With DFT-r2SCAN, we obtain for Ce5NdN6 [C2/m] a free-carrier plasma frequency of 2.81 eV, a root-mean-square Fermi velocity of 2.36 ×10⁵ m/s, a figure of merit ρ_0λ of 21.1 ×10⁻¹⁶ Ω m², a smallest intraband plasma frequency of 2.65 eV, a maximum Drude plasma frequency of 2.91 eV and a ρλ product along the best axis of 20.1 ×10⁻¹⁶ Ω m².
Calculations on CsLiMnCl4 [P2_1/m] with r2SCAN+U+rVV10 yield a maximum sphere-projected spin moment of 4.32 Bohr magnetons.
With r2SCAN+U, we obtain for MnHfTiO6 [P42nm] an electron occupation of the 2p subshell per oxygen atom of 4.9 and a DOS-weighted average of E − E_VBM over occupied O 2p states of -2.86 eV.
Calculations on NdCr2Si2 [I4/mmm] with DFT-r2SCAN yield a ħω_p (intraband, unscreened) of 3.04 eV, a minimum principal-axis bare plasma energy ħω_p,min of 2.62 eV, a lowest bulk plasmon energy of 16.24 eV, a solar absorptance α_s (opaque) of 52 %, a light transmittance τ_v of a 10 nm layer of 22 % and a hyperbolic spectral bandwidth Δ(ħω) of 0.00 eV.
With r2SCAN+rVV10, we obtain for SrHgPaCl6 [P-31c] a DOS-weighted average of E − E_VBM over occupied Cl 3p states of -4.11 eV.
With r2SCAN with spin–orbit coupling, we obtain for Ni2Pt9In [P4/mmm] an anisotropy constant K of 0.49 MJ/m³ and a magnetocrystalline energy of 0.27 meV per magnetic atom.
With r2SCAN+rVV10, we obtain for Rb3LaHo2Se6 [C2/m] a formation enthalpy of -2.05 eV per atom.
With DFT-r2SCAN, we obtain for Mg3CuGa3Ge2 [P-62m] an electron occupation of the 4s subshell per germanium atom of 1.5, an occupied Ge 4s band centre relative to E_F of -8.81 eV, an electron occupation of the 4p subshell per germanium atom of 3.5 and an occupied Ge 4p band centre relative to E_F of -3.29 eV.
With DFT-r2SCAN, we obtain for Nb13Pt3 [Amm2] a Nb–Pt nearest-neighbor distance of 2.73 Å and a minimum Nb–Nb interatomic distance of 2.77 Å.
In the lab, TaF5 (C2/m) shows a volume of 14.23 Å³/atom (diffraction). With r2SCAN+rVV10, we obtain for TaF5 [Pnma] a cell volume per atom of 15.1 Å^3/atom.
With r2SCAN+rVV10, we obtain for KTlSe [P2_1/m] a mean Bader atomic volume of potassium of 22.4 Å^3, a mean Bader atomic volume of thallium of 37.0 Å^3 and a mean Bader atomic volume of selenium of 41.3 Å^3.
Calculations on Sr6Sn5N2 [Pmmn] with DFT-r2SCAN yield a free-carrier plasma frequency of 1.76 eV, a root-mean-square Fermi velocity of 5.25 ×10⁵ m/s, a figure of merit ρ_0λ of 84.4 ×10⁻¹⁶ Ω m², a smallest intraband plasma frequency of 0.39 eV, a maximum Drude plasma frequency of 2.94 eV and a ρλ product along the best axis of 30.0 ×10⁻¹⁶ Ω m².